First-principles data

- Cd3Ni2Ca (Cmcm, orthorhombic): DFT (PBE) volume 20 Å³/atom
- ordered CuGa0.5Al0.5O2 (P2/m, monoclinic): DFT (PBEsol) (remark: doubtful) hole eff. mass (directional harmonic avg.) 1.009 mₑ
- PbIn2GeO4 (P-3m1, trigonal), at 4 GPa: DFT (PBE) volume 16 Å³/atom
- bismuth oxyselenide (R-3m, rhombohedral): PBE+D3 (remark: doubtful) electron effective mass m* 0.31 mₑ [measured: Bi2O2Se (tetragonal anti-ThCr2Si2 type, I4/mmm): electron mass = 0.17 m_e (single crystal, in the basal plane, Shubnikov-de Haas)]
- SmO (P63/mmc), at 12 GPa: DFT (PBE) net magnetic moment μ 3.0 μB/atom
- InGa5N6 (R3, rhombohedral): DFT-LDA hole eff. mass (directional harmonic avg.) 0.397 mₑ
- ZrRuP (Pnma): SCAN calculated E_g 0.0 eV [measured: band gap = 0 eV (C37, a metal, no gap)]
- ScBiSb2Te6, sheet, +1.5% biaxial strain in its plane: DFT (PBEsol) average nearest-neighbor distance 2.949 Å, vertical distance between the top and bottom atoms 7.189 Å, minimum distance from Bi to its nearest neighbors 2.970 Å, distance from Bi to its farthest first-shell neighbor 3.300 Å
- SnPbSTe (R3m), at 3 GPa: rev-vdW-DF2 volume 28 Å³/atom
- SnTiSrBaO6 (Pmmm, orthorhombic), +1.2% (100) biaxial strain: DFT-LDA hole eff. mass (directional harmonic avg.) 1.070 mₑ, strain-induced change in total energy 3.914 meV per atom, average in-plane normal stress (+ tensile, − compressive) 4.304 GPa
- Al4CuAu (I422, tetragonal), -1% axial strain in the [001] direction: DFT (PBEsol) lattice parameter along the a axis 6.167 Å, c 5.016 Å, ρ 6.413 g/cm³, average nearest-neighbor distance 2.606 Å, minimum distance from Al to its nearest neighbors 2.655 Å, distance from Al to its farthest first-shell neighbor 2.662 Å
- WO3 (Pm-3m), -2% biaxial strain in the (001) plane: DFT (PBE) volume 14 Å³/atom [measured: unstrained WO3 (P21/c): volume = 13.24 Å³/atom (diffraction)]
- TaW2N3 (R32): DFT (PBE) mean density of states in a window of roughly ±0.2 eV centred on E_F 0.462 states/eV per atom
- NiCoGeSi (P21, monoclinic), -1.2% axial strain in the [100] direction: DFT-LDA mean density of states in a window of roughly ±0.2 eV centred on E_F 0.479 states/eV per atom
- AuCuSi4Sn4 (C2): MACE-MPA-0 (machine-learned potential) polycrystalline shear modulus in the Voigt-Reuss-Hill approximation 12.72 GPa, aggregate Young's modulus Y (VRH) 35.68 GPa
- ZnLi6O4 (P42/nmc, tetragonal): HSE06 hybrid DFT calculated E_g 5.3 eV
- Hf3Ge3N8 (R3, rhombohedral): PET-MAD-S 1.6 (machine-learned potential) volume 13 Å³/atom
- VTi2HfO8 (P2, monoclinic), +1.6% (010) biaxial strain: r2SCAN meta-GGA maximum site-projected spin moment 0.765 μ_B
- SnBi2Te4, sheet: DFT (PBE) (remark: without LO-TO splitting) top zone-centre optical mode 138 cm⁻¹
- Cd2SSe (R-3m): DFT (PBEsol) volume 21 Å³/atom
- chalcopyrite silver gallium telluride: r2SCAN meta-GGA C33 58.70 GPa, C44 24.21 GPa, polycrystalline Poisson's ratio ν (Hill average) 0.329, isotropic aggregate V_P 3.460 km/s, transverse sound velocity v_t of the polycrystalline aggregate 1.747 km/s, elastic Debye temperature θ_D 186.2 K [measured: longitudinal speed of sound = 2.99 km/s, Debye temperature = 212 K (chalcopyrite)]
- RbAsF6 (R-3): PBE+D3(BJ) calculated E_g 5.0 eV
- ZnB4Ge (Pmmm, orthorhombic), at 3 GPa: PET-OMat-S (machine-learned potential) volume 10 Å³/atom
- HgPb2S2Te (P3m1, trigonal): DFT (PBEsol) polycrystalline shear modulus in the Voigt-Reuss-Hill approximation 7.74 GPa, aggregate Young's modulus Y (VRH) 21.26 GPa, C11 65.71 GPa, C12 53.03 GPa, C13 7.73 GPa, C33 28.45 GPa